| compound | symmetry | theory | result | experiment |
|---|---|---|---|---|
| InSbSeS2 | Pnma | HSE06+D3 | ω$_{max}$(Γ) in HSE06 without LO-TO splitting 331 cm-1; Raman scattering efficiency of the strongest peak above 50 cm⁻¹ (HSE06) 7882.5 10⁻⁹ per cm and steradian; integrated intensity of the strongest Raman mode normalized to the total spectral area, calculated with HSE06 22 %; sum of HSE06 scattering efficiencies of all Raman peaks above 50 cm⁻¹ excluding longitudinal optical phonons 36311.1 10⁻⁹ per cm and steradian; ω of the strongest Raman mode in HSE06 194 cm-1 | - |
| LiRhGeO4 | Imma | HSE06 | ω$_{max}$(Γ) in HSE06 without LO-TO splitting 676 cm-1; HSE06 integrated intensity of the strongest infrared band 754 km/mol per formula unit; ΣI_IR/V (all modes, HSE06) 55.28 km/mol per Å³; fraction of the total IR intensity in the strongest line (HSE06) 19 %; position of the strongest IR peak (HSE06) 449 cm-1 | - |
| IrB | F-43m | HSE06 | ω$_{max}$(Γ) in HSE06 without LO-TO splitting 626 cm-1; ω of the strongest Raman mode in HSE06 626 cm-1 | - |
| Ni$_{6}$GeO$_{8}$ | Fm-3m | HSE06 | ω$_{max}$(Γ) in HSE06 without LO-TO splitting 636 cm-1; HSE06 integrated intensity of the strongest infrared band 4683 km/mol per formula unit; ΣI_IR/V (all modes, HSE06) 57.87 km/mol per Å³; fraction of the total IR intensity in the strongest line (HSE06) 56 %; position of the strongest IR peak (HSE06) 415 cm-1 | - |
| SnS | Pnma | HSE06+D3 | ω$_{max}$(Γ) in HSE06 without LO-TO splitting 300 cm-1; fraction of the total IR intensity in the strongest line (HSE06) 38 %; HSE06 integrated intensity of the strongest infrared band 674 km/mol per formula unit; ΣI_IR/V (all modes, HSE06) 38.23 km/mol per Å³ | - |
| V$_{2}$RhIn$_{5}$Zn$_{4}$O$_{18}$ | C2/m | HSE06 | ω$_{max}$(Γ) in HSE06 without LO-TO splitting 859 cm-1; Raman scattering efficiency of the strongest peak above 50 cm⁻¹ (HSE06) 413.9 10⁻⁹ per cm and steradian; sum of HSE06 scattering efficiencies of all Raman peaks above 50 cm⁻¹ excluding longitudinal optical phonons 1094.4 10⁻⁹ per cm and steradian; integrated intensity of the strongest Raman mode normalized to the total spectral area, calculated with HSE06 38 %; ω of the strongest Raman mode in HSE06 859 cm-1 | - |
| GaSbS | Pnma | HSE06 | ω$_{max}$(Γ) in HSE06 without LO-TO splitting 365 cm-1; HSE06 integrated intensity of the strongest infrared band 343 km/mol per formula unit; ΣI_IR/V (all modes, HSE06) 13.36 km/mol per Å³; fraction of the total IR intensity in the strongest line (HSE06) 34 % | - |
| PtCoNaO$_{4}$ | Pmmn | HSE06 | ω$_{max}$(Γ) in HSE06 without LO-TO splitting 669 cm-1; HSE06 integrated intensity of the strongest infrared band 842 km/mol per formula unit; ΣI_IR/V (all modes, HSE06) 39.29 km/mol per Å³; fraction of the total IR intensity in the strongest line (HSE06) 26 %; position of the strongest IR peak (HSE06) 612 cm-1 | - |
| OsSe2 | Pa-3 | HSE06 | ω$_{max}$(Γ) in HSE06 without LO-TO splitting 281 cm-1; HSE06 integrated intensity of the strongest infrared band 540 km/mol per formula unit; ΣI_IR/V (all modes, HSE06) 14.16 km/mol per Å³; fraction of the total IR intensity in the strongest line (HSE06) 73 %; position of the strongest IR peak (HSE06) 267 cm-1 | - |
| InBi$_{2}$K$_{3}$S$_{6}$ | C2/m | HSE06 | ω$_{max}$(Γ) in HSE06 without LO-TO splitting 267 cm-1; HSE06 integrated intensity of the strongest infrared band 1671 km/mol per formula unit; ΣI_IR/V (all modes, HSE06) 19.40 km/mol per Å³; fraction of the total IR intensity in the strongest line (HSE06) 27 %; position of the strongest IR peak (HSE06) 141 cm-1 | - |
| RhPtLiO$_{4}$ | Imma | HSE06 | ω$_{max}$(Γ) in HSE06 without LO-TO splitting 619 cm-1; HSE06 integrated intensity of the strongest infrared band 1192 km/mol per formula unit; ΣI_IR/V (all modes, HSE06) 47.58 km/mol per Å³; fraction of the total IR intensity in the strongest line (HSE06) 32 %; position of the strongest IR peak (HSE06) 573 cm-1 | - |
| TiFeRb$_{2}$O$_{4}$ | I-4 | HSE06 | ω$_{max}$(Γ) in HSE06 without LO-TO splitting 800 cm-1; HSE06 integrated intensity of the strongest infrared band 2950 km/mol per formula unit; ΣI_IR/V (all modes, HSE06) 43.12 km/mol per Å³; fraction of the total IR intensity in the strongest line (HSE06) 50 %; position of the strongest IR peak (HSE06) 669 cm-1 | - |
| BaSrMg₂Zn₂P₄ | P2₁/m | HSE06 | ω$_{max}$(Γ) in HSE06 without LO-TO splitting 396 cm-1; HSE06 integrated intensity of the strongest infrared band 775 km/mol per formula unit; ΣI_IR/V (all modes, HSE06) 23.98 km/mol per Å³; fraction of the total IR intensity in the strongest line (HSE06) 15 %; position of the strongest IR peak (HSE06) 192 cm-1 | - |
| rutile NiF$_{2}$ | - | HSE06 | ω$_{max}$(Γ) in HSE06 without LO-TO splitting 526 cm-1; HSE06 integrated intensity of the strongest infrared band 306 km/mol per formula unit; ΣI_IR/V (all modes, HSE06) 19.09 km/mol per Å³; fraction of the total IR intensity in the strongest line (HSE06) 47 %; position of the strongest IR peak (HSE06) 421 cm-1 | - |
| zinc-blende RuC | - | HSE06 | ω$_{max}$(Γ) in HSE06 without LO-TO splitting 577 cm-1; Raman scattering efficiency of the strongest peak above 50 cm⁻¹ (HSE06) 1090.4 10⁻⁹ per cm and steradian; sum of HSE06 scattering efficiencies of all Raman peaks above 50 cm⁻¹ excluding longitudinal optical phonons 1090.4 10⁻⁹ per cm and steradian; integrated intensity of the strongest Raman mode normalized to the total spectral area, calculated with HSE06 100 %; ω of the strongest Raman mode in HSE06 577 cm-1 | - |
| beta-Si$_{3}$N$_{4}$ | P6$_{3}$/m | HSE06 | ω$_{max}$(Γ) in HSE06 without LO-TO splitting 1077 cm-1; HSE06 integrated intensity of the strongest infrared band 4885 km/mol per formula unit; ΣI_IR/V (all modes, HSE06) 127.02 km/mol per Å³; fraction of the total IR intensity in the strongest line (HSE06) 53 %; position of the strongest IR peak (HSE06) 902 cm-1 | highest zone-centre phonon 1047 cm⁻¹ (Raman) |
| VCuNa$_{2}$O$_{4}$ | Pmn2$_{1}$ | HSE06 | ω$_{max}$(Γ) in HSE06 without LO-TO splitting 866 cm-1; HSE06 integrated intensity of the strongest infrared band 1491 km/mol per formula unit; ΣI_IR/V (all modes, HSE06) 37.39 km/mol per Å³; fraction of the total IR intensity in the strongest line (HSE06) 37 %; position of the strongest IR peak (HSE06) 747 cm-1 | - |
| LuTmO$_{3}$ | R-3 | HSE06+D3 | ω$_{max}$(Γ) in HSE06 without LO-TO splitting 631 cm-1; fraction of the total IR intensity in the strongest line (HSE06) 44 %; HSE06 integrated intensity of the strongest infrared band 1724 km/mol per formula unit; ΣI_IR/V (all modes, HSE06) 58.80 km/mol per Å³; position of the strongest IR peak (HSE06) 301 cm-1 | - |
| delafossite ScCuO$_{2}$ | R-3m | HSE06 | ω$_{max}$(Γ) in HSE06 without LO-TO splitting 701 cm-1; HSE06 integrated intensity of the strongest infrared band 2005 km/mol per formula unit; ΣI_IR/V (all modes, HSE06) 56.01 km/mol per Å³; fraction of the total IR intensity in the strongest line (HSE06) 70 %; position of the strongest IR peak (HSE06) 352 cm-1 | - |
| GaAs | - | HSE06 | ω$_{max}$(Γ) in HSE06 without LO-TO splitting 268 cm-1; HSE06 integrated intensity of the strongest infrared band 385 km/mol per formula unit; ΣI_IR/V (all modes, HSE06) 8.39 km/mol per Å³; fraction of the total IR intensity in the strongest line (HSE06) 100 %; position of the strongest IR peak (HSE06) 268 cm-1 | highest zone-centre phonon 267.5 cm⁻¹ (zone-centre TO phonon) |
| SnMg$_{6}$S$_{8}$ | Fm-3m | HSE06 | ω$_{max}$(Γ) in HSE06 without LO-TO splitting 364 cm-1; HSE06 integrated intensity of the strongest infrared band 7611 km/mol per formula unit; ΣI_IR/V (all modes, HSE06) 27.83 km/mol per Å³; fraction of the total IR intensity in the strongest line (HSE06) 96 %; position of the strongest IR peak (HSE06) 232 cm-1 | - |
| Sr2CeO4 | Pnma | HSE06 | ω$_{max}$(Γ) in HSE06 without LO-TO splitting 665 cm-1; HSE06 integrated intensity of the strongest infrared band 1000 km/mol per formula unit; ΣI_IR/V (all modes, HSE06) 49.85 km/mol per Å³; fraction of the total IR intensity in the strongest line (HSE06) 17 % | - |
| Sc$_{6}$TeO$_{12}$ | R-3 | HSE06 | ω$_{max}$(Γ) in HSE06 without LO-TO splitting 775 cm-1; HSE06 integrated intensity of the strongest infrared band 3365 km/mol per formula unit; ΣI_IR/V (all modes, HSE06) 87.81 km/mol per Å³; fraction of the total IR intensity in the strongest line (HSE06) 18 % | - |
| BiZnSrH | P4/nmm | HSE06 | ω$_{max}$(Γ) in HSE06 without LO-TO splitting 811 cm-1; HSE06 integrated intensity of the strongest infrared band 3998 km/mol per formula unit; ΣI_IR/V (all modes, HSE06) 86.14 km/mol per Å³; fraction of the total IR intensity in the strongest line (HSE06) 51 % | - |
| MgLi$_{6}$Cl$_{8}$ Suzuki phase | - | HSE06 | ω$_{max}$(Γ) in HSE06 without LO-TO splitting 393 cm-1; HSE06 integrated intensity of the strongest infrared band 3775 km/mol per formula unit; ΣI_IR/V (all modes, HSE06) 18.08 km/mol per Å³; fraction of the total IR intensity in the strongest line (HSE06) 77 %; position of the strongest IR peak (HSE06) 166 cm-1 | - |
| Ga$_{2}$ScCu$_{3}$O$_{6}$ | P-3m1 | HSE06 | ω$_{max}$(Γ) in HSE06 without LO-TO splitting 769 cm-1; HSE06 integrated intensity of the strongest infrared band 2339 km/mol per formula unit; ΣI_IR/V (all modes, HSE06) 50.64 km/mol per Å³; fraction of the total IR intensity in the strongest line (HSE06) 33 % | - |
| pyrite-type RuS$_{2}$ | - | HSE06 | ω$_{max}$(Γ) in HSE06 without LO-TO splitting 467 cm-1; HSE06 integrated intensity of the strongest infrared band 579 km/mol per formula unit; ΣI_IR/V (all modes, HSE06) 15.87 km/mol per Å³; fraction of the total IR intensity in the strongest line (HSE06) 83 %; position of the strongest IR peak (HSE06) 397 cm-1 | - |
| InSI | Pnma | HSE06+D3 | ω$_{max}$(Γ) in HSE06 without LO-TO splitting 306 cm-1; fraction of the total IR intensity in the strongest line (HSE06) 55 %; HSE06 integrated intensity of the strongest infrared band 278 km/mol per formula unit; ΣI_IR/V (all modes, HSE06) 5.09 km/mol per Å³; position of the strongest IR peak (HSE06) 264 cm-1 | - |
| MoS2 | P63/mmc | HSE06+D3 | ω$_{max}$(Γ) in HSE06 without LO-TO splitting 506 cm-1; Raman scattering efficiency of the strongest peak above 50 cm⁻¹ (HSE06) 3387.6 10⁻⁹ per cm and steradian; integrated intensity of the strongest Raman mode normalized to the total spectral area, calculated with HSE06 57 %; sum of HSE06 scattering efficiencies of all Raman peaks above 50 cm⁻¹ excluding longitudinal optical phonons 5972.6 10⁻⁹ per cm and steradian | highest zone-centre phonon 470 cm⁻¹ (300 K, infrared reflectivity) |
| Ga$_{3}$O$_{3}$N | P6$_{3}$/m | HSE06 | ω$_{max}$(Γ) in HSE06 without LO-TO splitting 857 cm-1; HSE06 integrated intensity of the strongest infrared band 2250 km/mol per formula unit; ΣI_IR/V (all modes, HSE06) 51.26 km/mol per Å³; fraction of the total IR intensity in the strongest line (HSE06) 48 %; position of the strongest IR peak (HSE06) 626 cm-1 | - |
| 3R-InCuO$_{2}$ | - | HSE06 | ω$_{max}$(Γ) in HSE06 without LO-TO splitting 675 cm-1; HSE06 integrated intensity of the strongest infrared band 1107 km/mol per formula unit; ΣI_IR/V (all modes, HSE06) 32.23 km/mol per Å³; fraction of the total IR intensity in the strongest line (HSE06) 63 %; position of the strongest IR peak (HSE06) 373 cm-1 | highest zone-centre phonon 678 cm⁻¹ (3-layer polytype, powder, Raman) |
| CdCu$_{2}$BS$_{3}$Br | Pmn2$_{1}$ | HSE06 | ω$_{max}$(Γ) in HSE06 without LO-TO splitting 840 cm-1; HSE06 integrated intensity of the strongest infrared band 1032 km/mol per formula unit; ΣI_IR/V (all modes, HSE06) 16.23 km/mol per Å³; fraction of the total IR intensity in the strongest line (HSE06) 41 % | - |